## CaLaFe2O6 (No. 31)
r²SCAN+U results
magnetisation: 0.91 T
spin polarisation at Fermi level: 100 %

## Pu3IBr7 (No. 8)
r²SCAN+rVV10 results
magnetisation: 0.45 T
spin polarisation at Fermi level: 100 %

## CaCu3Co4O12 (No. 204)
r²SCAN+U results
magnetisation: 0.028 T
spin polarisation at Fermi level: -32 %

## KTl2ReBr8 (P2/m)
r²SCAN+rVV10 results
magnetisation: 0.059 T
spin polarisation at Fermi level: 98 %

## fct CoPt
r²SCAN results
magnetisation: 1.07 T
spin polarisation at Fermi level: -59 %
experiment: net moment = 1.2 μB/atom

## CrP2Se6 (No. 146)
r²SCAN+rVV10 results
magnetisation: 0.11 T
spin polarisation at Fermi level: 100 %

## Cu2PuBr8 (No. 12)
r²SCAN+rVV10 results
magnetisation: 0.14 T

## RuCl2F (No. 71)
r²SCAN+rVV10 results
magnetisation: 0.15 T
spin polarisation at Fermi level: -100 %

## L12 Fe3Ga
r²SCAN results
magnetisation: 1.75 T
spin polarisation at Fermi level: -48 %

## PaTiCl6 (No. 12)
r²SCAN+U+rVV10 results
magnetisation: 0.16 T

## CaLaCu (No. 107)
r²SCAN+rVV10 results
magnetisation: 0.065 T
spin polarisation at Fermi level: 2 %

## Sr6RhN (No. 12)
r²SCAN+rVV10 results
magnetisation: 0.007 T
spin polarisation at Fermi level: 10 %

## Bi12MnO20 (C2)
r²SCAN+U results
magnetisation: 0.066 T

## La3P2 (P-3m1)
r²SCAN+rVV10 results
magnetisation: 0.041 T
spin polarisation at Fermi level: -28 %

## hexagonal perovskite Ba3NiIr2O9
r²SCAN results
magnetisation: 0.34 T
spin polarisation at Fermi level: -100 %

## C6H24Ba2N2NiO24 (No. 2)
r²SCAN+U+rVV10 results
magnetisation: 0.042 T

## NbV2O7 (Pa-3)
r²SCAN results
magnetisation: 0.059 T
spin polarisation at Fermi level: 60 %

## RuBr2F (Immm)
r²SCAN+rVV10 results
magnetisation: 0.13 T
spin polarisation at Fermi level: -100 %

## MnPtCl6 (No. 5)
r²SCAN+U+rVV10 results
magnetisation: 0.31 T

## RbReH2Cl8 (P-1)
r²SCAN+rVV10 results
magnetisation: 0.077 T

## NiPtF2 (No. 166)
r²SCAN+rVV10 results
magnetisation: 0.51 T
spin polarisation at Fermi level: -61 %

## BaCa3Pd (No. 107)
r²SCAN+rVV10 results
magnetisation: 0.023 T
spin polarisation at Fermi level: -10 %

## CrSnO4 (No. 14)
r²SCAN results
magnetisation: 0.36 T

## GeV2O6 (No. 2)
r²SCAN results
magnetisation: 0.25 T
spin polarisation at Fermi level: 100 %

## MgTi3V5O16 (No. 1)
r²SCAN results
magnetisation: 0.30 T
spin polarisation at Fermi level: 100 %

## C20H28N8Na2NiO6 (No. 2)
r²SCAN+rVV10 results
magnetisation: 0.037 T

## HfTaMn2 (No. 123)
r²SCAN results
magnetisation: 0.11 T
spin polarisation at Fermi level: -53 %

## VWO4 (Cmmm)
r²SCAN+U results
magnetisation: 0.53 T

## Cu2V6O15 (No. 2)
r²SCAN+U results
magnetisation: 0.087 T
spin polarisation at Fermi level: 100 %

## Sr4Fe3RuO12 (P4/mmm)
r²SCAN results
magnetisation: 0.50 T
spin polarisation at Fermi level: 18 %

## Ni4PdCu3 (No. 13)
r²SCAN results
magnetisation: 0.35 T
spin polarisation at Fermi level: -65 %

## CaBiCr2O8 (No. 119)
r²SCAN results
magnetisation: 0.070 T
spin polarisation at Fermi level: 100 %